According to G0W0 with spin-orbit coupling, Nb2As4O11 [P-1, no. 2] has a calculated band gap of 4.67 eV.

At the DFT-r2SCAN level, TaRh6In5 [Cmmm] shows a density of 11.59 g/cm³, an energy above competing phases of 3 meV/atom, a cohesive energy of 4.92 eV/atom and a states at Fermi level of 0.35 per eV per atom.

At the Meep, on r2SCAN with the gap of HSE06 level, potassium ferrite [I-42d, no. 122] shows a wire-grid extinction ratio at 248 nm of 14.2 dB and a wire-grid transmittance at 248 nm of 62 %.

At the r2SCANh, of the electrons alone, at long wavelengths level, YSc3O6 [P2_1/m, no. 11] shows a birefringence of 0.077 and a refractive index of 2.069.

According to DFT-r2SCAN, the (102) surface of famatinite (Cu3SbS4) has a surface energy of 0.32 J/m².

According to DFT-HSE06, strontium disulfide [I4/mcm, no. 140] has a calculated band gap of 2.35 eV. Experiment gives SrS2 (C2/c) a band gap of 2.47 eV (nanostructure, diffuse reflectance).

According to DFT-r2SCAN, BaSrNb2O6 [P4/mmm] has a bulk modulus of 187 GPa.

At the r2SCAN+rVV10 level, SrSn3Te4 (01-15) [R-3m, no. 166] shows a surface energy of 0.37 J/m².